{"compound": "LiO2", "space_group": "Pbca", "method": "r²SCAN+rVV10", "remark": "the magnetic order is undecided", "maximum local magnetic moment [Bohr magnetons]": 0.32, "spontaneous magnetization [T]": 0.42, "magnitude of the spin polarisation of the Fermi-level density of states [%]": 100, "E(lowest non-FM order) − E(FM) [meV per magnetic atom]": 0.0}
{"compound": "Zr2GeN4", "space_group": "Fd-3m", "method": "r2SCAN", "calculated bandgap [eV]": 0.00}
{"compound": "TlYNbO2", "space_group": "Cm", "method": "r2SCAN", "mass density [g cm⁻³]": 7.93, "ΔE vs. competing phases [meV/atom]": 135, "cohesive energy per atom [eV/atom]": 5.91, "D(EF) [per eV per atom]": 0.28}
{"compound": "CoS (cobaltous sulfide)", "space_group": "F-43m", "method": "r²SCAN+rVV10", "mass density [g cm⁻³]": 4.34, "cohesive energy per atom [eV/atom]": 4.53, "experimental value": "CoS (P63/mmc): cohesive energy = 805 kJ/mol (heats of formation); CoS (phase not stated): density = 5.45 g/cm³ (described as amorphous powder)"}
{"compound": "Lu2ZnS4", "space_group": "Fd-3m", "method": "r2SCAN", "formation energy per atom [eV/atom]": -1.92}
{"compound": "Ni2Si", "space_group": "P-62m", "method": "r2SCAN", "εd of occupied Ni states [eV]": -2.25}
{"compound": "BaNi2HfO6", "space_group": "Immm", "method": "r²SCAN+U", "maximum local magnetic moment [Bohr magnetons]": 0.99, "spontaneous magnetization [T]": 0.00, "E(lowest non-FM order) − E(FM) [meV per magnetic atom]": -50}
{"compound": "Pb2Ta2O7", "space_group": "Ima2", "system": "(112) surface", "method": "r2SCAN", "surface energy σ [J/m^2]": 0.81}
{"compound": "Zr4W2Re7", "space_group": "R-3m", "method": "r2SCAN", "volume per atom [Å^3/atom]": 17.3}
{"compound": "MgScZrN3", "space_group": "P3m1", "method": "r²SCAN for the defects, against the other code's G0W0 band edges", "p-type doping limit above the G0W0 VBM [eV]": 1.80, "n-type Fermi-level limit below the G₀W₀ conduction band edge [eV]": 0.20}
{"compound": "MnZrO3", "space_group": "P63cm", "method": "r²SCAN+U", "rigidity modulus [GPa]": 60, "Young's modulus (Y) [GPa]": 161}
{"compound": "MgV3O7", "space_group": "Pnma", "method": "r²SCAN+U", "formation energy per atom [eV/atom]": -2.57}
{"compound": "BeTi2O5", "space_group": "Cmcm", "method": "HSE06", "calculated bandgap [eV]": 4.20}
{"compound": "Cu3Ru4O12", "space_group": "Im-3", "method": "r²SCAN+U", "volume per atom [Å^3/atom]": 10.5}
{"compound": "AlF (aluminum(I) fluoride)", "space_group": "R-3", "method": "r2SCAN", "volume per atom [Å^3/atom]": 13.0}
{"compound": "FeRuPd2", "space_group": "I4/mmm", "method": "r2SCAN", "volume per atom [Å^3/atom]": 14.3}
{"compound": "tulameenite (FePt2Cu)", "method": "r2SCAN", "rigidity modulus [GPa]": 87, "Young's modulus (Y) [GPa]": 231}
{"compound": "YOsO4", "space_group": "Pc", "method": "the RPA on the spins' coupling (on r²SCAN+U's orbitals)", "RPA ferromagnetic stabilization energy [meV per magnetic atom]": -244}
{"compound": "TiMo6Se6S2", "space_group": "R-3", "method": "r2SCAN", "magnetic moment [Bohr magnetons per atom]": 0.00}
{"compound": "CSb3", "space_group": "P321", "method": "r²SCAN+rVV10", "mass density [g cm⁻³]": 6.18, "ΔE vs. competing phases [meV/atom]": 7, "cohesive energy per atom [eV/atom]": 4.02, "D(EF) [per eV per atom]": 0.06}
{"compound": "LiAl2H7", "space_group": "C2/c", "method": "r2SCAN", "first-stage gravimetric H2 release capacity [%]": 4.45}
{"compound": "HgSe2", "space_group": "Pa-3", "system": "(110) surface", "method": "r²SCAN+rVV10", "surface energy σ [J/m^2]": 0.38}
{"compound": "Fe3GaRh2O9", "space_group": "P6_3/mcm", "method": "r²SCAN+U", "mass density [g cm⁻³]": 6.07}
{"compound": "KBiS", "space_group": "P-3m1", "method": "HSE06 with spin-orbit coupling", "difference between the direct and fundamental band gaps (HSE06+SOC) [eV]": 0.51, "spin–orbit lowering of the HSE06 gap Eg [eV]": -0.66, "band gap calculated using HSE06 without spin–orbit coupling [eV]": 0.00}
{"compound": "Mn13O16(PO4)2", "space_group": "I2_12_12_1", "method": "r²SCAN+U", "volume per atom [Å^3/atom]": 10.7}
{"compound": "Bi3GaSe6", "space_group": "Pm", "method": "r²SCAN+rVV10", "formation energy per atom [eV/atom]": -0.46}
{"compound": "MgMoO3", "space_group": "Cc", "system": "bands: r2scan, kelvin: 600", "method": "r²SCAN+DMFT on the frontier bands at 600 K", "instantaneous local moment √⟨m_z²⟩ from DMFT for the frontier bands [Bohr magnetons]": 1.98}
{"compound": "ClF3 (chlorine trifluoride)", "space_group": "Pnma", "method": "HSE06", "calculated bandgap [eV]": 4.93}
{"compound": "FeRh3Bi12", "space_group": "R-3", "method": "LDA", "mass density [g cm⁻³]": 11.13, "D(EF) [per eV per atom]": 0.57}
{"compound": "TiTcO4", "space_group": "P2_12_12", "method": "a test of r²SCAN+U's magnetic order (no splitting calculated)", "remark": "not an altermagnet", "HSE06-calculated average altermagnetic (AM) splitting of opposite-spin bands [eV]": 0.000}
{"compound": "D022 VPd3", "space_group": "I4/mmm", "method": "r2SCAN", "volume per atom [Å^3/atom]": 14.5, "experimental value": "volume = 14.34 Å³/atom (diffraction)"}
{"compound": "HgMoSe2", "space_group": "P-6m2", "method": "r²SCAN+rVV10", "mass density [g cm⁻³]": 8.49, "cohesive energy per atom [eV/atom]": 3.58}